Q: What does DFT-r2SCAN give for TiAl3-type VPt3 (collinear AFM, moments changing sign from one (101) plane to the next)?
A: The net spin moment is 0.00 μB per atom.
Experimentally, VPt3 (I4/mmm) has a saturation moment per atom of 0.025 μB (4.2 K, high-field magnetization to 150 kOe).

Q: What does rVV10 give for monoclinic HfVSeTe3 (#6) (lattice parameters set to HfNbSeTe3 values)?
A: The net spin moment is 0.22 μB per atom.

Task: estimate the DFT-PBEsol result for FeIr2Co (Pmmn) (+1% biaxial strain in the (001) plane) (remark: doubtful).
Answer: net spin moment 0.62 μB per atom

Q: What does DFT-HSE06 give for MoRuIrO6 (P-3m1) (P-3m1 order with 0% unlike pairs)?
A: The net spin moment is 0.21 μB per atom.

Task: estimate the DFT-HSE06 result for rhombohedral Fe6IrSi (#166).
Answer: net spin moment 2.38 μB per atom

Task: estimate the DFT-HSE06 result for monoclinic Sn2MnSe3S3 (#8).
Answer: net spin moment 0.33 μB per atom

Task: estimate the DFT (LDA) result for orthorhombic Sr2Rh2Ru (#71).
Answer: net spin moment 0.09 μB per atom

Task: estimate the HSE03 result for tetragonal HfZrIr2Co2In2 (#115).
Answer: net spin moment 0.26 μB per atom

Task: estimate the DFT-HSE06 result for CuCoSb2O7 (C2) (at 8 GPa).
Answer: net spin moment 0.36 μB per atom

Task: estimate the DFT-PBEsol result for Sb2CrO2S3 (I4/mmm) (spins alternating (110) planes).
Answer: net spin moment 0.00 μB per atom

Task: estimate the PBEsol+U result for orthorhombic Cs2CuMnI5Cl (#42) (120° spin spiral).
Answer: net spin moment 0.00 μB per atom

Q: What does DFT-HSE06 give for tetragonal TaPt4Ni4 (#139)?
A: The net spin moment is 0.51 μB per atom.